Simulation summary

Task: estimate the DD-PBE0 result for ordered AgIn₀.₅Ga₀.₅SeTe (space group C2, monoclinic) (biaxial ε_∥ = +1%, (001) plane).
Answer: theoretical band gap E_g 0.8 eV

Q: What does GW (G₀W₀@PBEsol) give for LiNbO3-type LiTaO₃ (biaxial ε_∥ = -1.6%, (10-10) plane)?
A: The theoretical band gap E_g is 5.6 eV.
In the lab, unstrained LiTaO3 (R3c) shows a band gap of 4.7 eV.

Task: estimate the DD-PBE0 result for FrMnBr₂Cl (space group Cmcm, orthorhombic) (remark: not the ground state).
Answer: theoretical band gap E_g 5.4 eV

Q: What does optB88-vdW give for PtTe (space group R-3m, rhombohedral) (biaxial ε_∥ = -1.6%, (0001) plane)?
A: The theoretical band gap E_g is 0.0 eV.
In experiments on unstrained PtTe (R-3m), the band gap is 0 eV (a metal, no gap).

Task: estimate the HSE06 result for SrSc2HfO6 (space group P-3m1).
Answer: theoretical band gap E_g 4.8 eV

Q: What does HSE06 give for ordered In₁.₅Ga₀.₅NAs (space group Cmm2, orthorhombic)?
A: The theoretical band gap E_g is 0.0 eV.

Task: estimate the HSEsol result for La₂PdCu (space group Amm2, orthorhombic).
Answer: theoretical band gap E_g 0.0 eV

Task: estimate the QSGW result for LiCaAs (space group P63/mmc) (on the lattice of LiSrAs).
Answer: theoretical band gap E_g 2.2 eV